First-principles data

Calculations on the (110) surface of Ni2HfGe (space group Fm-3m) (no spin) with DFT (r2SCAN) yield a work function of 4.0 eV.

With r²SCAN+U, we obtain for NiNb2O6 (nickel niobate) (space group P4_2/mnm) a density of 5.55 g/cm³ and an energy above competing phases of 30 meV/atom.

With DFT (r2SCAN), we obtain for Cu9In11Se20 (space group I-4) an energy of formation of -0.5 eV/atom.

Calculations on SbAs3Te6 (space group P2_1/m) with HSE06 with spin-orbit coupling yield a calculated band gap of 0.5 eV.

In the lab, MgRh (Pm-3m) shows a volume of 14.88 Å³/atom (diffraction). Calculations on CsCl-type MgRh with r²SCAN+rVV10 yield a volume of 15 Å³/atom.

Calculations on interstitial Cl in Zr5O2N5 (space group C2/m) with DFT (r2SCAN) (remark: with one O atom pushed out of its site) yield a volume that one added Cl atom takes up of 18.4 Å³.

With r²SCAN+rVV10, we obtain for Zr2GeAsTe2 (space group P-4m2) a net moment of 0.0 μB/atom.

With DFT (r2SCAN), we obtain for Ce3Rh7Sb4 (space group C2/m) (remark: the magnetic order is undecided) a largest atomic moment of 0.95 μB, a magnetisation of 0.05 T and a size of the spin polarisation at Fermi level of 5 %.

Calculations on PtVO4 (space group Cmmm) with r²SCAN+U yield a largest atomic moment of 0.84 μB, a magnetisation of 0.00 T and a lead of parallel spins over the best other order of -17 meV per magnetic atom.

With r²SCAN+rVV10, against HSE06's band edges, we obtain for Hg on Al's site in GaAl3Sb4 (space group P-43m) a defect's acceptor level, above the valence-band top of 0.14 eV and a defect's deepest level, from the nearer band edge of 0.14 eV.

Calculations on Y7Cu2Te2 (space group Imm2) with DFT (r2SCAN) yield a calculated band gap of 0.0 eV.

Calculations on Cu8InGa7O16 (space group P1) (gap: HSE06, wavelength: 589, thickness: 500) with an independent-particle absorption spectrum (r²SCAN, shifted to HSE06's gap) yield a calculated height of the onset of absorption above the band gap of 0.02 eV, a refractive index at 589 nm of 1.98 and a birefringence at 589 nm of 0.727.

Calculations on TmCoSi3 (space group Cmmm) with DFT (r2SCAN) yield a density of 6.55 g/cm³, an energy above competing phases of 5 meV/atom and a states at Fermi level of 0.47 per eV per atom.

Calculations on Ca2TmCu6Ge6(031) surface (space group Fmmm) with DFT (r2SCAN) yield a surface energy of 1.1 J/m2.

With hybrid DFT (HSE06), we obtain for Ag2MgGeS4 (space group I-4) a calculated least direct gap of 2.42 eV and a calculated band gap with spin-orbit coupling of 2.42 eV.

Calculations on Ag16GaB15Se32 (space group I-4) with r²SCANh yield a volume of 19 Å³/atom.

Calculations on PbZn3Ni36O40 (space group P-1) with hybrid DFT (HSE06) (remark: the magnetic order is undecided) yield a largest atomic moment of 1.69 μB, a magnetisation of 0.12 T and a lead of parallel spins over the best other order of -88 meV per magnetic atom.

With r²SCAN+rVV10, we obtain for cubic lanthanum titanium trioxide a shear modulus of 73 GPa and a Young's modulus of 196 GPa.

Calculations on Nb4AlSb2 (space group I4/mcm) with DFT (r2SCAN) yield a net moment of 0.0 μB/atom.

With r²SCANh, we obtain for NbGe32Si31 (space group P-43m) an energy of formation of 0.1 eV/atom.

Calculations on HoPdGa4 (space group Cmcm) with DFT (r2SCAN) (remark: 4f moments left out) yield a net moment of 0.0 μB/atom.

With DFT (r2SCAN), we obtain for Y2InGe2(110) surface (space group P4/mbm) a surface energy of 0.9 J/m2.

With r²SCAN+rVV10, we obtain for Mg3In(10-11) surface (space group R-3m) a work function of 3.9 eV.

With DFT (r2SCAN), we obtain for Mg3Al14O24 (space group Cm) a density of 3.61 g/cm³, an energy above competing phases of 21 meV/atom and a cohesive energy of 6.27 eV/atom.